First-principles data

r²SCAN run on ZnHf3P2N8 [R-3m] finished: average volume per atom = 10.8 Å3/atom
HSE06 run on AgHgSCl [Pbam] finished: calculated Eg (direct) = 2.31 eV
r²SCAN run on KYMn2O6 [Pmc2_1, #26] finished: maximum on-site magnetic moment = 2.35 Bohr magnetons, μ_0M_s = 0.00 T, energy gain of the FM state over the most stable alternative spin configuration = -76 meV per magnetic atom
r²SCAN run on Ni3BeSi4 [R-3m, #166] finished: formation energy from the elements = -0.43 eV/atom
HSE06 run on CsNa2VO4 [I-42m] finished: calculated band-gap energy = 5.19 eV
r²SCAN run on BaNi2Sn2 [C2/m] finished: formation energy from the elements = -0.42 eV/atom
PBE run on BaSrSm2Se4S [Cmc21] finished: density = 5.29 g/cm³, signed distance to the hull of all other phases (positive above) = 29 meV/atom
r²SCAN run on SrMgFeH5 [I4/mmm, #139] finished: formation energy from the elements = -0.36 eV/atom
PBE run on ErNiGa [Pnma, #62] (remark: 4f moments left out) finished: net spin moment = 0.00 μB/atom
r²SCAN+rVV10 run on PdSe2I6 [P-1] finished: lattice energy UL = 208.2 kJ/mol
r²SCAN run on Rb2TiF6 [P-3m1, #164] finished: net spin moment = 0.00 μB/atom
r²SCAN run on TcRhGeAs [P2_1/m, #11] finished: formation energy from the elements = -0.36 eV/atom
the free ion's multiplets run on EuClF [P4/nmm, #129] finished: μ_eff (free f ion, 300 K) = 7.9 Bohr magnetons
r²SCAN run on LiAu3Sn4 [P63mc] finished: density = 9.70 g/cm³, signed distance to the hull of all other phases (positive above) = -25 meV/atom, cohesive energy Ec = 3.36 eV/atom, total DOS at the Fermi energy = 0.27 per eV per atom
r²SCAN+rVV10 run on Sb2Se2S [P2_1/m, #11] finished: average volume per atom = 27.0 Å3/atom
the learned potential PET-OMATPES, at its own relaxed structure and not DFT's run on Cs2Mn3F12 [Cm, #8] finished: volume after relaxation with a machine learning potential = 18.61 Å3/atom, MLIP formation energy (MLIP-relaxed structures) = -2.915 eV/atom, ML-potential decomposition energy (negative if stable, all structures relaxed with the same potential) = 31 meV/atom
r²SCAN run on Ba2PaTiO6 [Fm-3m, #225] finished: density = 7.14 g/cm³, signed distance to the hull of all other phases (positive above) = 5 meV/atom, cohesive energy Ec = 6.68 eV/atom
HSE06 run on ilmenite-type MgGeO3 finished: calculated band-gap energy = 5.94 eV; vs experiment: MgGeO3 (Pbca): optical gap = 5.68 eV (polycrystal, 295 K, diffuse reflectance)
r²SCAN+rVV10 fit to orders, mean field run on MnS [P4/nmm, #129] finished: T_N^MF (total-energy mapping) = 1439 K
r²SCAN run on La3Re2O10 [C2/m] finished: density = 7.87 g/cm³, signed distance to the hull of all other phases (positive above) = -34 meV/atom, cohesive energy Ec = 6.54 eV/atom
r²SCAN run on Li2NiRhO4 [P2/m, #10] finished: calculated band-gap energy = 0.00 eV
r²SCAN run on AgHgAuS2 [P2_1, #4] finished: shear elastic modulus = 13 GPa, elastic modulus = 37 GPa
PBE run on SnSi7 [I-42m] finished: bulk modulus = 79 GPa
r²SCAN run on ThIrAl [Pnma] finished: density = 12.10 g/cm³, signed distance to the hull of all other phases (positive above) = 17 meV/atom, cohesive energy Ec = 6.56 eV/atom, total DOS at the Fermi energy = 0.53 per eV per atom